Calculations on BiMnO3 (R3m) with r2SCAN+U+rVV10 yield a net magnetic moment of 0.80 μB/atom. Measurements on BiMnO3 (monoclinic distorted perovskite, C2/c) find a saturation moment per atom of 0.784 μB (magnetization).